Compound  Space group  Case  Functional  Remark  Result  observed
TiNbCuAl3  R3m  -  DFT-r2SCAN  -  volume 15.0 Å^3/atom  -
CaGe4O9  C2  +1% biaxial strain in the (010) plane, other dimensions held  DFT-r2SCAN  -  min. optical phonon freq. at Γ (imag. as negative) 101.6 cm-1; average electronic part of the relative permittivity 3.280; mean long-wavelength refractive index 1.811  -
TiCs$_2$Se$_3$  Cmcm  -1% biaxial strain in the (010) plane  DFT-HSE06  without LO-TO splitting  ω$_{max}$(Γ) 359 cm-1  -
ZnCd$_3$Se$_3$Te  Pm  -1.6% biaxial strain in the (010) plane  optB88-vdW  -  computed minimum direct band gap 0.619 eV  -
AlAu  P$\bar{6}$m2  -  LAK  -  D(E) averaged from about 0.2 eV below to about 0.2 eV above E$_F$ 0.284 states/eV per atom; ⟨v$_F$⟩ 11.53 10⁵ m/s  -
AlLaSeS  Pm  -  DFT-HSE06  -  shortest La nearest-neighbour distance 3.046 Å; longest La bond length in the first coordination shell 3.197 Å  -
Nb2BAs  P63/mmc  -  MS-PBEl  -  D(E) averaged from about 0.2 eV below to about 0.2 eV above E$_F$ 0.288 states/eV per atom  -
NiAlCu2  I-4m2  -  DFT-r2SCAN  -  min. optical phonon freq. at Γ (imag. as negative) 170.5 cm-1; ρ$_{ph}$(300 K) in the ab plane 6.597 μΩ-cm; c-axis resistivity due to electron-phonon scattering at 300 K 4.535 μΩ-cm; λ 0.233; electron mean free path at 300 K 14.65 nm  -
AlInN$_2$  I$\bar{4}$2d  -1% uniaxial strain along [001]  DFT-r2SCAN  -  volume 12.7 Å^3/atom  -
ZnMgSe$_2$  R$\bar{3}$m  -  AM05  doubtful: the gap is so narrow that the bands may be inverted  hole effective mass (harmonic mean over directions) 0.535 m_e  -
Al$_2$La$_2$O$_2$Se$_3$S  Pmc2$_1$  -  SevenNet-0 (machine-learned potential)  -  min. optical phonon freq. at Γ (imag. as negative) 45.72 cm-1  -
W2RuNi  Pmm2  -  r2SCAN-L  -  formation energy from the elements 0.09 eV atom⁻¹  -
PbGeS2  Amm2  -  rev-vdW-DF2  -  volume 22.8 Å^3/atom  -
Ag$_3$CsSe$_2$  P$\bar{3}$m1  -  DFT-r2SCAN  -  hole effective mass (harmonic mean over directions) 0.601 m_e  -
HgPb$_3$S$_2$Se$_2$  R3m  -  HISS  -  volume 26.7 Å^3/atom  -
NiPtMo$_2$  Pmmm  -  DFT (LDA)  -  polycrystalline transverse sound velocity 2.993 km s⁻¹; Debye temperature (elastic) 418.3 K  -
Sn$_2$ZnCuO$_6$  R3  -  DFT-PBEsol  -  computed VBM–CBM gap 0.00 eV  -
Ba2ZrS2Te2  I4/mmm  -  DFT-PBEsol  -  arithmetic mean of the Voigt and Reuss shear moduli 24.21 GPa; Hill-averaged Young's modulus 62.55 GPa; elastic constant C$_{11}$ 115.7 GPa; elastic constant C$_{12}$ 37.08 GPa; elastic constant C$_{13}$ 18.14 GPa; elastic constant C$_{33}$ 83.36 GPa  -
Ir$_7$NiTa$_4$  C2/m  +2% biaxial strain in the (001) plane, other dimensions held  DFT-PBEsol  -  min. optical phonon freq. at Γ (imag. as negative) 53.35 cm-1  -
NiCu$_5$Pt$_2$  I4/mmm  +1% biaxial strain in the (100) plane  r2SCAN+SOC  -  volume 12.5 Å^3/atom  -
Al$_3$In$_2$N$_5$  R$\bar{3}$m  -  DFT-PBEsol  -  computed minimum direct band gap 2.345 eV  -
CuAgBa$_2$  P4/mmm  -  DFT-r2SCAN  -  ρλ along the c-axis 14.96 10⁻¹⁶ Ω m²  -
AlCuNi$_2$  Pmmm  -  DFT-HSE06  -  formation energy from the elements -0.36 eV atom⁻¹  AlCuNi2 (alloy, Pm-3m): formation enthalpy -155.6 kJ/mol (high-temperature direct reaction calorimetry)
CoNbSi  F$\bar{4}$3m  -  DFT-r2SCAN  -  computed VBM–CBM gap 1.08 eV  -